Computed values

monoclinic CoMn4O8 (space group C2/m, No. 12) was studied in r2SCAN+U (remark: without LO-TO splitting), where its highest-frequency Γ mode without LO–TO splitting equals 617 cm-1.
Holes in SeO2 (space group P212121) was studied in HSE06+SOC (remark: The holes are so heavy that they may hop rather than move in bands, which the calculation assumes), where its thermopower S with 1e+18 carriers/cm³ at 600 K equals 859 μV K⁻¹, its thermopower S with 1e+19 carriers/cm³ at 600 K equals 660 μV K⁻¹, its thermopower S with 1e+20 carriers/cm³ at 600 K equals 462 μV K⁻¹ and its thermopower S with 1e+21 carriers/cm³ at 600 K equals 262 μV K⁻¹.
rhombohedral MnCr2SnO6 (space group R3, No. 146) was studied in r2SCAN+U, where its one-dimensional rms displacement of Mn atoms at 0 K equals 0.042 Å, its one-dimensional rms displacement of Cr atoms at 0 K equals 0.035 Å, its one-dimensional rms displacement of Sn atoms at 0 K equals 0.030 Å and its one-dimensional rms displacement of O atoms at 0 K equals 0.051 Å.
Hole-type charge carriers in orthorhombic LiBa2Si3 (space group Fddd, No. 70) was studied in HSE06+SOC, where its maximum power factor divided by relaxation time at room temperature equals 9.0 ×10¹⁰ W/(m K² s), its maximum power factor divided by relaxation time at 600 K equals 16 ×10¹⁰ W/(m K² s) and its maximum power factor divided by relaxation time at 900 K equals 16 ×10¹⁰ W/(m K² s).
TaO2 (space group I41/a) was studied in r2SCAN, where its mean vibrational wavenumber of the Ta sublattice equals 175 cm-1 and its mean vibrational wavenumber of the O sublattice equals 442 cm-1.
Within r2SCAN and r2SCAN+rVV10, hexagonal LiBrO4·3H2O (space group P6_3mc, No. 186) is found to have an ordinary refractive index of 1.585 and a refractive index for polarisation parallel to the c-axis of 1.532.
Holes in Zn2SnGeP4 (space group I-4) was studied in HSE06+SOC, where its thermopower S with 1e+18 carriers/cm³ at 600 K equals 619 μV K⁻¹, its thermopower S with 1e+19 carriers/cm³ at 600 K equals 422 μV K⁻¹, its thermopower S with 1e+20 carriers/cm³ at 600 K equals 233 μV K⁻¹ and its thermopower S with 1e+21 carriers/cm³ at 600 K equals 81 μV K⁻¹.
Within HSE06+SOC, Sr2Sb2O2Se3 (space group C2/m) is found to have a ratio of electrical conductivity to relaxation time at 600 K without doping of 0.00011 ×10¹⁸ per Ω m s and a ratio of electrical conductivity to relaxation time at 900 K without doping of 0.0087 ×10¹⁸ per Ω m s.
Within r2SCAN+rVV10, monoclinic Cs2SrCd2Te4 (space group C2/m, No. 12) (absolute temperature 300 K) is found to have an ω at 50% κph accumulation of 28 cm-1 and an ω at 90% κph accumulation of 56 cm-1.
Within r2SCAN, tetragonal BaMn2AsP (space group I4mm, No. 107) (absolute temperature 600 K) is found to have an a-axis lattice thermal conductivity of a single 100 nm grain of 2.0 W/m-K, a b-axis κph within one 100 nm crystallite of 2.0 W/m-K and a lattice thermal conductivity κL of an individual 100 nm crystallite along the c axis of 0.93 W/m-K.
Ag2AsPSe4 (space group P1) was studied in r2SCAN and r2SCAN+rVV10 (remark: signs depend on the cell's orientation), where its ionic contribution to the clamped EO tensor element r22 equals -3.27 pm/V, its ionic contribution to the clamped EO tensor element r11 equals -2.19 pm/V, its ionic contribution to the clamped EO tensor element r43 equals -1.39 pm/V, its ionic contribution to the clamped EO tensor element r63 equals -0.09 pm/V, its ionic contribution to the clamped EO tensor element r32 equals -1.42 pm/V and its ionic contribution to the clamped EO tensor element r53 equals -0.65 pm/V.
Within r2SCAN+rVV10, orthorhombic CsFe2Se3 (space group Cmcm, No. 63) (absolute temperature 300 K) is found to have a v_median of heat carriers along the axis of largest κ of 1.2 km s⁻¹ and a median relaxation time τ of the heat carriers in the direction of maximum thermal conductivity of 5.2 ps.
Conduction-band electrons in tetragonal Ag2CdSiSe4 (space group I-42m, No. 121) was studied in HSE06+SOC, where its maximum power factor divided by relaxation time at room temperature equals 1.5 ×10¹⁰ W/(m K² s), its maximum power factor divided by relaxation time at 600 K equals 4.1 ×10¹⁰ W/(m K² s) and its maximum power factor divided by relaxation time at 900 K equals 7.4 ×10¹⁰ W/(m K² s).
Within r2SCAN, Fe6Ga5 (space group C2/m) (at 300 K) is found to have a cubic anharmonic force as a percentage of the harmonic force at classical thermal displacements of 17, a four-phonon scattering as a percentage of all scattering of heat-carrying phonons of 7 and a 100 × κC/(κP + κC) of 22.
As measured, TiCo2 (Fd-3m) has a volume of 12.55 Å³/atom (diffraction). Within r2SCAN, C15 TiCo2 (space group Fd-3m, No. 227) is found to have a volume of 12.5 Å^3/atom.
Within HSE06, TmCuSn (space group P63/mmc) is found to have a thermopower S (undoped, T = 300 K) of -2 μV K⁻¹, a thermopower S (undoped, T = 600 K) of -4 μV K⁻¹ and a thermopower S (undoped, T = 900 K) of -7 μV K⁻¹.